Computed values

With r2SCAN+D3(BJ), we obtain for Ga5Al3Se7S (P3m1) (+3% shear strain between [11-20] and [0001]) a theoretical lowest direct band-gap energy E_dir of 1.234 eV.

With B1WC, we obtain for K₂PbCd₂Te₄ (C2/m) (+2% uniaxial strain along [100]) a theoretical lowest direct band-gap energy E_dir of 1.965 eV.

With r2SCAN+rVV10, we obtain for Hf₂Sn₃S₆Se₄ (P3m1) (at 1 GPa) a theoretical lowest direct band-gap energy E_dir of 1.552 eV.

With hybrid DFT (HSE06), we obtain for Pb₂Mg₆Se₄Te₃S (Fmm2) a theoretical lowest direct band-gap energy E_dir of 2.064 eV.

With SCAN0, we obtain for CsKNb₂O₆ (Amm2) a theoretical lowest direct band-gap energy E_dir of 6.021 eV.

Experimentally, unstrained C18H10Cl2O2S2 (P-1) has an optical gap of 2.08 eV (295 K, optical spectroscopy). Calculations on C₁₈H₁₀Cl₂O₂S₂ (P-1) (-1.2% uniaxial strain along [100]) with DFT (LDA) yield a theoretical lowest direct band-gap energy E_dir of 1.224 eV.

Calculations on GeSi5 (P-3m1) with HSEsol yield a theoretical lowest direct band-gap energy E_dir of 1.720 eV.

With BLYP, we obtain for RbLiPbF₆ (P312) (on the lattice of RbLiGeF6) a theoretical lowest direct band-gap energy E_dir of 3.013 eV.

Experimentally, unstrained Cu2ZnSiS4 (wurtz-stannite, Pmn21) has a smallest direct gap of 3.48 eV (single crystal, E parallel to c, extrapolated to 0 K, piezoreflectance). With vdW-DF-cx, we obtain for wurtz-kesterite Cu₂ZnSiS₄ (-1.5% uniaxial strain along [100], other dimensions held) a theoretical lowest direct band-gap energy E_dir of 2.087 eV.

Calculations on Sr₆N₂BiAs (Fm-3m) (on the lattice of Sr6N2BiSb) with hybrid DFT (HSE06) yield a theoretical lowest direct band-gap energy E_dir of 1.125 eV.

With PBEsol+U, we obtain for RbNiO₆I (P312) (at 3 GPa) a theoretical lowest direct band-gap energy E_dir of 1.730 eV.

Calculations on CuHg₂AlSe₄ (I-42m) with hybrid DFT (HSE06) yield a theoretical lowest direct band-gap energy E_dir of 0.857 eV.